Simulation summary

| Formula | Space group | System | Functional | Remark | Result | lab value |
|---|---|---|---|---|---|---|
| rock-salt BaO | Fm-3m | -2.4% biaxial strain in the (001) plane | r²SCAN+D4 | - | volume per atom 20.5 Å3/atom | - |
| trigonal HfSe6SnZr | No. 149 | (0001) biaxial strain, ε = -1% | r²SCAN+D3(BJ) | - | lowest zone-centre optic mode frequency (negative when imaginary) 43.37 cm^-1 | - |
| hexagonal S5SeZn6 | No. 189 | - | DFT (r2SCAN) | - | heat of formation -0.63 eV per atom | - |
| monoclinic S2Sb | No. 12 | - | HSE06+D3(BJ) | - | volume per atom 23.4 Å3/atom | - |
| tetragonal Ga2SeSi | No. 122 | (100) biaxial strain, ε = -0.5% | DFT-PBEsol | - | lowest zone-centre optic mode frequency (negative when imaginary) 66.16 cm^-1 | - |
| triclinic Cu4S3Se5Si2Zn2 | No. 1 | - | DFT-PBEsol | doubtful | static relative permittivity 10.8 | - |
| HfMoS2Te2 | P3m1 | - | rVV10 | - | density of states within about 0.2 eV of the Fermi energy 0.395 states/eV per atom | - |
| orthorhombic HfZr4 | No. 71 | (010) biaxial strain, ε = +2% | DFT-PBEsol | - | volume per atom 22.6 Å3/atom | - |
| W2ReS5Te | Cm | - | LAK | doubtful: it includes the strain energy of another functional's geometry | heat of formation -0.53 eV per atom | - |
| ZrCu2Ga | Fm-3m | - | PET-OMAD-S (machine-learned potential) | - | stiffness matrix element C44 38.12 GPa; polycrystalline Poisson's ratio ν (Hill average) 0.406; aggregate compressional wave velocity VP 4.435 km/s; transverse acoustic velocity vT in polycrystalline form 1.767 km/s; Debye temperature ΘD from the average sound velocity 244.3 K | - |
| tetragonal Al2SiTe | No. 122 | - | DFT-PBEsol | - | calculated min. direct gap 0.922 eV | - |
| GaAl2N3 | I-4m2 | - | PBE0 | - | calculated band gap 5.21 eV | GaAl2N3 (alloy, P63mc): band gap = 4.87 eV (film, optical transmittance and reflectance) |
| monoclinic Ca2Ge3 | No. 12 | - | DFT-PBEsol | - | lowest zone-centre optic mode frequency (negative when imaginary) -74.64 cm^-1 | - |
| orthorhombic AlO4W | No. 65 | - | rSCAN | - | volume per atom 9.9 Å3/atom | AlO4W (C2/m): volume = 9.78 Å³/atom (diffraction) |
| orthorhombic In2La2O2SSe3 | No. 26 | - | SevenNet-0 (machine-learned potential) | - | volume per atom 21.8 Å3/atom | - |
| 3R-TaS2 | R3m | -2% uniaxial strain along [0001] | r²SCAN+D3(BJ) | - | a 3.321 Å; c lattice constant 17.95 Å; crystal density 7.121 g cm⁻³; average nearest-neighbor distance 2.464 Å; shortest Ta–neighbor distance in the first coordination shell 2.463 Å; maximum first-shell bond length around tantalum 2.466 Å | unstrained TaS2 (3-layer polytype, R3m): a = 3.32, c = 17.94 Å (powder X-ray diffraction); unstrained TaS2 (phase not stated): density = 6.86 g/cm³ |